DFT results

With r2SCAN+U, we obtain for Sr2MnTaO6 [I4/mmm] a valence-band separation E_v1 − E_v2 within the VBM spin channel of 1.64 eV. Calculations on Pd2TiTe6 [C2/m] with r2SCAN+rVV10 yield a computed band gap of 0.00 eV. With r2SCAN meta-GGA, we obtain for Cs2KCo(CN)6 [P21/c] an electron DOS effective mass of 22 mₑ, a CB effective density of states at room temperature of 2.5e+21 cm^-3, an E_CB2 − E_CB1 of 0.00 eV, an effective mass of holes of 46 mₑ, a hole density-of-states effective mass of 26 mₑ and a hole effective density of states (Nv) at room temperature of 3.3e+21 cm^-3. Calculations on TbPO4 [I41/amd] with r2SCAN shifted to the HSE06 gap (remark: 4f levels left out) yield a direct optical absorption onset E_onset at 1 μm⁻¹ of 8.00 eV, a computed onset energy in excess of the band gap E_g of 0.12 eV, a direct optical absorption onset E_onset at 10 μm⁻¹ of 8.22 eV, an α at 589 nm (direct transitions only) of 0.00 per μm and a limiting efficiency of a 0.5-micrometre-thick solar cell based on the direct absorption spectrum of 0.0 %. With r2SCAN+rVV10 shifted to the HSE06 gap, we obtain for In2HfI2Cl4 [C2/m] a direct optical absorption onset E_onset at 1 μm⁻¹ of 3.35 eV, a computed onset energy in excess of the band gap E_g of 0.48 eV, a direct optical absorption onset E_onset at 10 μm⁻¹ of 3.53 eV, an α at 589 nm (direct transitions only) of 0.00 per μm and a limiting efficiency of a 0.5-micrometre-thick solar cell based on the direct absorption spectrum of 1.6 %. With HSE06 hybrid DFT, we obtain for ErHP4O12 [P21/c] (remark: 4f levels left out) a computed band gap of 7.72 eV. With r2SCAN meta-GGA, we obtain for Ca2Ir3CuGe4 [P-4m2] a hyperbolic bandwidth of 0.00 eV and an average interband contribution to Im(ε) in the 800–2500 nm range of 46. With r2SCAN meta-GGA, we obtain for BaPb4Zr2Ti3O15 [Pm] a computed smallest direct gap including spin–orbit coupling (SOC) of 2.59 eV. With r2SCAN+SOC, we obtain for bixbyite Y2O3 a spin splitting of the valence band of 0.00 meV, a k-linear spin-splitting coefficient of the valence band of 0.00 eV Å, a spin splitting of the conduction band of 0.00 meV and a coefficient α of the linear-in-k spin splitting in the conduction band of 0.00 eV Å. With r2SCAN+rVV10, we obtain for BaYAuTe2Se [Cmcm] an energy separation between the two highest valence bands of 0.14 eV. Calculations on NbRhPt4 [C2/m] with r2SCAN meta-GGA yield an average atomic basin volume of niobium from Bader analysis of 11.6 Å³, an average atomic basin volume of rhodium from Bader analysis of 14.2 Å³ and an average atomic basin volume of platinum from Bader analysis of 16.5 Å³. Calculations on RbMnPuO6 [P312] with r2SCAN shifted to the HSE06 gap yield an ordinary index n_o at 589 nm (E ⊥ c) of 2.41 and a refractive index n_c at 589 nm of 2.01. Calculations on PtAg3 [R-3m] with r2SCAN meta-GGA yield a formation energy from the elements of -0.04 eV/atom. With r2SCAN meta-GGA, we obtain for Ba2LaZn2TaO8 [P4/mmm] a magnitude of C_Q(La) of 23.3 MHz, a highest zero-field quadrupole resonance frequency of the La nuclei of 4.98 MHz, a V_zz(Zn) of 9.08 ×10²¹ V/m², a (V_xx − V_yy)/V_zz at the Zn site of 0.00, a magnitude of C_Q(Zn) of 26.8 MHz and a highest zero-field quadrupole resonance frequency of the Zn nuclei of 8.04 MHz. Calculations on La6AsP5 [C2/m] with HSE06 hybrid DFT yield a computed lowest direct bandgap of 0.48 eV and a computed band gap including spin-orbit coupling of 0.00 eV. With r2SCAN meta-GGA, we obtain for YPd4AuAl2 [I4/mmm] a C11 of 209 GPa, a C12 of 120 GPa, a C13 of 111 GPa, a C33 of 207 GPa, a C44 of 64.7 GPa and a C66 of 66.6 GPa. Experiment gives KTaO3 (Pm-3m) a smallest direct gap of 4.35 eV (single crystal, spectroscopic ellipsometry) and a band gap of 3.6 eV (perovskite). With HSE06 hybrid DFT, we obtain for KTaO3 [Pm-3m] a computed lowest direct bandgap of 4.23 eV, a computed band gap including spin-orbit coupling of 3.44 eV and a computed smallest direct gap including spin–orbit coupling (SOC) of 4.02 eV. With r2SCAN+U, we obtain for BaCoRuO5 [P-1] a C45 of 8.4 GPa, a C46 of 9.9 GPa and a C56 of 4.7 GPa. Calculations on Nb2Ni12P7 [P-6] with r2SCAN meta-GGA yield an average Nb Bader charge of 1.36 e, an average Ni Bader charge of 0.14 e and an average P Bader charge of -0.63 e. With r2SCAN meta-GGA, we obtain for ScPS [Pnma] a ρλ along the worst axis of 589 ×10⁻¹⁶ Ω m². With r2SCAN meta-GGA, we obtain for YCu4ZnGa2 [R-3m] a volume-normalised absorption cross-section of a small spherical particle in water over 400–700 nm of 24 μm²/μm³ and a volume-normalised absorption cross-section of a small spherical particle in water over 700–1350 nm of 2.6 μm²/μm³. Calculations on LaPtO3 [Pbcm] with r2SCAN meta-GGA yield a ratio of bulk modulus to shear modulus of 2.52, a speed of longitudinal sound waves of 4.60 km s⁻¹, a transverse sound velocity of 2.34 km s⁻¹, an average elastic wave velocity v_m of 2.63 km s⁻¹, a θ_Debye of 317 K and a minimum lattice thermal conductivity of 0.85 W/(m K). With r2SCAN+rVV10, we obtain for InAs2Se6 [C2/c] an unscreened plasma frequency of 1.06 eV, a square root of the mean-square Fermi velocity of 4.16 ×10⁵ m/s, an interconnect figure of merit ρλ of 201 ×10⁻¹⁶ Ω m², a minimum plasma energy ħω_p of 0.13 eV, a highest plasma frequency ω_p in any direction of 1.80 eV and a figure of merit ρλ along the optimal transport axis of 70.7 ×10⁻¹⁶ Ω m². Calculations on alpha-domeykite (Cu3As) with r2SCAN meta-GGA yield an optical dielectric constant (real part, 633 nm) of -2.4 and an imaginary permittivity ε″ at 633 nm of 20.